Computed values

Crystal & Symmetry & Case & measured & Functional & Remark & Result \\
\hline
La3CuO & Cmcm & (010) surface & - & DFT (r2SCAN) & - & surface energy 0.64 J/m2 \\
chalcopyrite BeGeN$_2$ & - & - & - & derived from a search for surface states (r²SCAN) & may differ on a face or cut of like energy & share of the crystal's semilocal gap that the face keeps 65 % \\
ScIn$_7$O$_{12}$ & No. 146 & - & - & hybrid DFT (HSE06) & - & computed band gap with spin-orbit coupling 3.21 eV \\
LaYAl2O6 & Pmc21 & (201) surface & - & DFT (r2SCAN) & - & surface energy 1.63 J/m2 \\
(NH$_4$)$_3$MgZn$_4$In$_2$F$_{15}$ & No. 5 & - & - & DFT (r2SCAN) & - & density 4.14 g/cm³; energy above competing phases 22 meV/atom; cohesive energy 3.62 eV/atom \\
CaB$_2$C$_2$ & No. 140 & - & - & r²SCAN+rVV10 & - & net magnetic moment 0.00 μB/atom \\
GeSe & No. 166 & - & - & r²SCAN+D4 & - & net magnetic moment 0.00 μB/atom \\
BeAlPTe & R3m & - & - & DFT (r2SCAN) & - & density 3.74 g/cm³; energy above competing phases 21 meV/atom; cohesive energy 3.85 eV/atom \\
Ba$_2$OTe & No. 129 & - & optical gap = 3.0 eV (approximate value) & DD-RSH-CAM & - & computed band gap by DD-RSH-CAM 3.24 eV \\
BaLa$_2$Ga$_3$Al$_2$ & No. 166 & - & - & r²SCAN+rVV10 & - & volume 28.0 Å³/atom \\
In2SeS & R3m & - & - & r²SCAN+rVV10 & - & volume 27.9 Å³/atom \\
LiMgScNb$_6$O$_{11}$ & No. 11 & - & - & DFT (r2SCAN) & - & shear modulus 90 GPa; Young's modulus 230 GPa \\
farringtonite (Mg$_3$(PO$_4$)$_2$) & - & (110) slab & - & DFT (r2SCAN) & - & ionization energy 7.22 eV \\
SnGeP4N8 & Pc & Si on P's site & - & r²SCAN+rVV10, against HSE06's band edges & - & dopant acceptor level above the valence-band top 0.53 eV; defect's deepest level, from the nearer band edge 0.53 eV \\
ScZr$_2$O$_4$N & No. 63 & - & - & DFT (r2SCAN) & - & computed band gap 3.72 eV \\
Ba3GeO & R-3 & - & Ba3GeO (orthorhombic inverse perovskite, Pnma): band gap = 0.58 eV (ceramic, 300 K, diffuse reflectance) & hybrid DFT (HSE06) & - & computed band gap 0.00 eV \\
AsTe$_3$ & No. 166 & - & - & r²SCAN+rVV10 & - & net magnetic moment 0.00 μB/atom \\
Ti₂CrCuS₆ & No. 149 & - & - & DFT (r2SCAN) & - & formation energy -1.20 eV/atom \\
Rh2AlGe2 & P-3m1 & - & - & DFT (r2SCAN) & - & shear modulus 52.6 GPa; Young's modulus 142 GPa \\
Lu$_4$Ni$_3$Si$_3$I & No. 194 & - & - & DFT (r2SCAN) & - & net magnetic moment 0.00 μB/atom \\
Ra5Sb4Te3 & R-3m & - & - & r²SCAN+rVV10 & - & formation energy -1.35 eV/atom \\
Sc6B8NF & R3m & - & - & DFT (r2SCAN) & - & bulk modulus 159 GPa \\
InPSe₂S₂ & No. 5 & (100) surface plane & - & HSE06, as a correction to r²SCAN+rVV10 & about 0.4 eV more on a face of like energy & ionisation energy by HSE06 at the most stable face 6.67 eV; electron affinity by HSE06 3.98 eV \\
In$_7$AlAs$_8$ & No. 18 & - & - & r²SCAN+rVV10 & - & bulk modulus 62 GPa \\
RuInGa$_2$ & No. 136 & - & - & r²SCAN+rVV10 & - & volume 18.7 Å³/atom \\
Ta6Al7 & R-3m & - & - & DFT (r2SCAN) & - & shear modulus 103 GPa; Young's modulus 257 GPa \\
LiNb$_7$O$_{12}$ & No. 14 & - & - & DFT (r2SCAN) & - & formation energy -2.59 eV/atom \\
Ba$_{24}$IrSb$_7$(BO$_3$)$_8$ & No. 164 & (01$\bar{1}$2) slab & - & DFT (r2SCAN) & may be polar & surface energy 0.67 J/m2 \\
Zn$_3$(BO$_3$)$_2$ & No. 161 & - & - & DFT (r2SCAN) & - & formation energy -2.07 eV/atom \\
K$_2$Ge$_2$O$_5$ & No. 14 & - & - & DFT (r2SCAN) & - & net magnetic moment 0.00 μB/atom \\
scheelite-type ZrGeO$_4$ & - & - & - & r²SCAN, without spin-orbit coupling, over all directions & - & mean electron effective mass 1.22 m_e \\
AcRhSi$_3$ & No. 12 & (111) slab & - & DFT (r2SCAN) & - & work function 3.42 eV \\